CaCd$_{2}$Zn$_{2}$Te$_{5}$ in R3m, +1.5% uniaxial strain along [0001], other dimensions held
functional: hybrid DFT (HSE06)
lowest zone-center optical phonon frequency (negative if imaginary): 15.86 1/cm

SrAu$_{2}$Sn in R$\bar{3}$m
functional: DFT (PBEsol)
remark: without LO-TO splitting
top zone-centre optical mode: 140 1/cm

ordered Mg$_{0.5}$Zn$_{0.5}$S in I$\bar{4}$2d, +3% uniaxial strain along [110]
functional: vdW-DF-cx
remark: without LO-TO splitting
top zone-centre optical mode: 343 1/cm

Ge$_{5}$SSe$_{3}$Te in R3m, +1% biaxial strain in the (0001) plane, other dimensions held
functional: PET-OMAD-S (machine-learned potential)
remark: without LO-TO splitting
top zone-centre optical mode: 238 1/cm

Ta2NbRu2Cu in P4mm
functional: PET-OMat-S (machine-learned potential)
remark: doubtful: it relaxed to a cell whose proportions differ from the given one's by over 8%; without LO-TO splitting
top zone-centre optical mode: 198 1/cm

YAsS2 in Cm
functional: mTASK
hole eff. mass (directional harmonic avg.): 1.472 mₑ

BaPdSb$_{2}$ in Cmcm
functional: optPBE-vdW
formation energy from the elements: -0.81 eV per atom

CuAu-ordered In$_{0.5}$Ga$_{0.5}$P, +1% uniaxial strain along [001], other dimensions held
functional: DFT (r2SCAN)
calculated minimum vertical band gap: 1.292 eV
measured: unstrained In0.5Ga0.5P (alloy, F-43m): band gap 1.9 eV (295 K)

Na$_{3}$InI$_{2}$Cl$_{4}$ in P$\bar{1}$, +2% biaxial strain in the (001) plane
functional: TASK
calculated minimum vertical band gap: 3.384 eV

Hf2N2S in P63/mmc
functional: PET-OMAD-S (machine-learned potential)
Hill shear modulus: 75.95 GPa
E$_{VRH}$: 199.1 GPa
elastic tensor component C$_{11}$: 295.1 GPa
elastic tensor component C$_{12}$: 164.8 GPa
elastic tensor component C$_{13}$: 99.55 GPa
elastic tensor component C$_{33}$: 270.2 GPa

BeCd$_{2}$Te$_{3}$ in P3m1
functional: PET-MAD-S 1.6 (machine-learned potential)
formation energy from the elements: -0.48 eV per atom

ZrV$_{3}$Ru$_{4}$ in P4/mmm
functional: hybrid DFT (HSE06)
remark: doubtful
cell volume per atom: 14.4 Å^3/atom

half-Heusler titanium cobalt antimonide
functional: hybrid DFT (HSE06)
calculated band-gap energy: 1.41 eV

Bi$_{2}$S$_{2}$ICl in Pm
functional: PET-OMat-S+D3(BJ) (machine-learned potential)
maximum zone-centre vibrational frequency of the computational cell: 254.3 1/cm
mixing energy relative to BiSCl and BiSI in the P3m1 structure: 4.015 meV/atom

BaSrAl2Ga2O8 in P-3
functional: rMS-RPBEl
cell volume per atom: 14.6 Å^3/atom

Sc$_{8}$Zr$_{2}$ZnHg in I4/mmm
functional: DFT (r2SCAN)
density: 4.848 g/cm^3
average nearest-neighbour interatomic distance: 3.079 Å
a: 4.591 Å
cell length c: 26.26 Å
average distance between Zn and its 8 nearest neighbours: 2.960 Å
average distance between Hg and its 8 nearest neighbours: 2.960 Å